Computed values

Li2ZnSiC2 [I-42d] by r2SCAN → calculated direct gap E_g^dir 1.53 eV
CaBi4O9 [P-3] by HSE06 → calculated direct gap E_g^dir 0.51 eV, calculated E_g (with SOC) 0.58 eV
Sc2GeS4 [Pnma] by HSE06 → calculated direct gap E_g^dir 1.95 eV, calculated E_g (with SOC) 1.88 eV
germanium monosulfide [P4_2/n] by HSE06 → calculated direct gap E_g^dir 1.77 eV, calculated E_g (with SOC) 1.60 eV; vs experimental value: GeS (Pnma): smallest direct gap = 1.6 eV (single crystal, room-temperature absorption), band gap = 1.8 eV (300 K)
tin disulfide [Fd-3m] by HSE06 → calculated direct gap E_g^dir 2.17 eV, calculated E_g (with SOC) 2.02 eV; vs experimental value: SnS2 (CdI2 type, P-3m1): smallest direct gap = 2.88 eV (single crystal, forbidden direct transitions, optical absorption); SnS2 (phase not stated): band gap = 2.18 eV (bulk)
Mn4VN5 [I-4] by HSE06 → calculated direct gap E_g^dir 0.76 eV
Sr2SnSe3 [C2/m] by HSE06 → calculated direct gap E_g^dir 2.42 eV, calculated E_g (with SOC) 2.37 eV
TeO2 [P42/mbc] by HSE06 → calculated direct gap E_g^dir 4.78 eV, calculated E_g (with SOC) 4.71 eV; vs experimental value: TeO2 (alpha-TeO2 (paratellurite), P41212): smallest direct gap = 3.79 eV (powder, diffuse reflectance spectroscopy); TeO2 (amorphous): optical gap = 3.79 eV (bulk glass)